Calculated properties

AlInO₃ (R-3)
functional: DFT (PBE)
mean atomic volume: 11 Å^3/atom

Ba2SnTiO6 (P4/mmm), at 8 GPa
functional: CHGNet 0.3.0 (machine-learned potential)
mean atomic volume: 13 Å^3/atom

CuPt-ordered Ga₀.₅Al₀.₅As, ε_biax = +1% in the (0001) plane
functional: PBE+D3(BJ)
mean atomic volume: 23 Å^3/atom

CaF2-type platinum dialuminide
functional: DFT (PBEsol)
mean atomic volume: 17 Å^3/atom
expt.: volume 17.20 Å³/atom (diffraction)